Simulation summary

PBE predicts that ordered NiSi0.25Ge0.75 (Pm) (-1% biaxial strain in the (001) plane) has a cell volume per atom of 13 Å³/atom.
Stillinger-Weber (force field) gives Hg2STe (P3m1) (+1% biaxial strain in the (0001) plane) a cell volume per atom of 29 Å³/atom.
optB88-vdW gives cubic GaP a cell volume per atom of 21 Å³/atom. Experiment gives it a volume of 20.24 Å³/atom (diffraction).
rigid-ion Morse (force field) predicts that SnGe2O6 (C222) has a cell volume per atom of 19 Å³/atom.
r2SCAN gives forsterite (Mg2SiO4) (Pnma) (-1.6% uniaxial strain along [100]) a cell volume per atom of 10 Å³/atom. Experiment gives unstrained Mg2SiO4 (Pnma) a volume of 10.37 Å³/atom (diffraction).
PBE+D3(BJ) predicts that CuSbF2Cl2 (P4mm) has a cell volume per atom of 18 Å³/atom.
PBEsol gives BiAgCs2I6 (P4/mmm) a cell volume per atom of 43 Å³/atom.
PBE predicts that V2NbTaO10 (Pm) has a cell volume per atom of 16 Å³/atom.
r2SCAN predicts that AlNbTiC (P-3m1) (-3% uniaxial strain along [0001]) has a cell volume per atom of 14 Å³/atom.
PBEsol gives MgGeO3 (C2/m) a cell volume per atom of 11 Å³/atom. As measured, MgGeO3 (C2/c) has a volume of 10.88 Å³/atom (293 K, diffraction).
SevenNet-0 (machine-learned potential) gives NbMo3 (C2/m) (Immm order) a cell volume per atom of 16 Å³/atom.
PBE gives Hf2PbCaO6 (Pmm2) a cell volume per atom of 14 Å³/atom.